Computed values

HSE06+SOC gives the interface of In0.125Al0.6875Ga0.1875N with AlN, (0001) orientation, at the in-plane lattice constant of AlN a conduction-band edge of AlN above that of In0.125Al0.6875Ga0.1875N of 1.127 eV and a calculated band gap E_g of In0.125Al0.6875Ga0.1875N of 4.100 eV.
r2SCAN+rVV10 predicts that K6I2Br3 (C2/m) has a magnetic moment of 0.00 Bohr magnetons per atom.
r2SCAN with HSE06 band edges gives a Ti_Nb center in LiNb3O8 (Cmcm) (Wyckoff 4c, x = 0, y = 0.26, z = 0.25, in the chemical potential limit that most favors the defect) a formation energy ΔE_f with the Fermi level at the center of the bandgap of 1.05 eV.
DFT (r2SCAN) predicts that Zr3OsCu (Cmcm) has a number of interstitial electrons per formula unit of 0.15.
hybrid DFT (HSE06) predicts that Na3Zn2PdO6 (C2/m) has a calculated E_gap of 0.12 eV.
DFT (r2SCAN) predicts that Hf2Co3Al (P6_3/mmc) has a universal anisotropy of 1.5.
r2SCAN+rVV10 predicts that BaSr3Pt (I4mm) has a platinum electric field gradient (V_zz) of 7.81 ×10²¹ V/m² and a η_Q(Pt) of 0.00.
DFT (r2SCAN) gives a Mo_In center in InGaZnO4 glass (site average) (remark: the same calculation in HSE06 failed its lab check; a learned potential made the glass) a (+3/+2) thermodynamic transition level above the valence band edge of 1.20 eV and a (+2/+1) thermodynamic transition level above the valence band edge of 1.79 eV.
DFT (r2SCAN) gives Hf6CoGa2 (P-62m) a density of states at the Fermi level of 1.07 per eV per atom.
G₀W₀@PBE gives PbCrO4 (P2_1/c) (geometry optimized with r2SCAN) a calculated minimum vertical gap between the valence and conduction bands of 3.32 eV. As measured, it has a band gap of 2.3 eV (monazite, monoclinic P21/n, optical absorption).
r2SCAN+rVV10 with HSE06 band edges predicts that hexagonal Si3N4(0001) on top of Cd2GeAs4(100) has a valence-band edge of Si3N4 above that of Cd2GeAs4 of -1.24 eV and a conduction-band edge of Si3N4 above that of Cd2GeAs4 of 3.81 eV.
r2SCAN+U gives BaMn2O(PO4)2 (C2) a root-mean-square displacement of Ba along one axis at 298 K of 0.095 Å, a root-mean-square displacement of Mn along one axis at 298 K of 0.084 Å, a root-mean-square displacement of P along one axis at 298 K of 0.078 Å and a root-mean-square displacement of O along one axis at 298 K of 0.102 Å.
HSE06+SOC predicts that the interface of Al0.625In0.375N with Ga0.4375Al0.5625N, (0001) orientation, at the in-plane lattice constant of GaN (remark: this method failed a lab check: barrier for holes) has a valence-band edge of Al0.625In0.375N above that of Ga0.4375Al0.5625N of 0.203 eV.
DFT (r2SCAN) gives V3Cr2Co (P4/mmm) a universal anisotropy of 0.55.
DFT (r2SCAN) predicts that the Mössbauer hyperfine parameters of 193Ir in Ni7IrPt4 (P-3m1) has an Ir quadrupole splitting of 1.39 mm/s, an iridium electric field gradient (V_zz) of 9.03 ×10²¹ V/m² and a η_Q(Ir) of 0.00.
r2SCAN+rVV10 with HSE06 band edges predicts that a vanadium dopant on an As site in stibioclaudetite (SbAsO3) (growth conditions giving the lowest defect formation energy) has an energy of formation for net charge +2 with the electron chemical potential at the VBM of -1.08 eV and an energy of formation for net charge +1 with the electron chemical potential at the VBM of 0.26 eV.
DFT (r2SCAN) predicts that FeAl2Si2 (C2/m) has a Fe 3d orbital occupancy per atom of 7.3, a centre of gravity of the occupied Fe 3d states with respect to the Fermi energy of -1.92 eV, an Al 3p orbital occupancy per atom of 2.0, a centre of gravity of the occupied Al 3p states with respect to the Fermi energy of -5.02 eV, a Si 3p orbital occupancy per atom of 2.9 and a centre of gravity of the occupied Si 3p states with respect to the Fermi energy of -4.56 eV.
HSE06+SOC gives SrGaAlTe4 (P4/nbm) an undoped Seebeck coefficient at 600 K of -503 uV/K.
hybrid DFT (HSE06) predicts that BaBi(PO4)2 (P-3) has a calculated minimum vertical gap between the valence and conduction bands of 1.13 eV and a calculated E_gap with SO coupling of 1.06 eV.
DFT (r2SCAN) gives Pt8Ga2Ge (C2/m) a η_Q(Ge) of 0.13.
DFT (r2SCAN) gives Ho6NpO12 (R-3) a formation energy E_f calculated with spin–orbit coupling (SOC) of -3.851 eV atom⁻¹.
DFT (r2SCAN) gives DyCoSn (Pnma) a Neel point ignoring 4f magnetism of 225 K, a mean-field ordering temperature excluding 4f moments of 349 K and a Weiss temperature neglecting the 4f magnetic moments of -92 K.
DFT (r2SCAN) gives LaYGaGe (Amm2) a lanthanum electric field gradient (V_zz) of -3.47 ×10²¹ V/m², a η_Q(La) of 0.73, a La quadrupolar coupling magnitude of 17.3 MHz, a max. NQR freq. (La) of 3.49 MHz, an yttrium electric field gradient (V_zz) of 0.90 ×10²¹ V/m² and a η_Q(Y) of 0.03.
r2SCAN+SOC gives VRhAs (P-62m) an orbital moment of V for a-axis magnetisation of -0.004 μB and a V orbital moment for magnetization along [120] of -0.004 μB.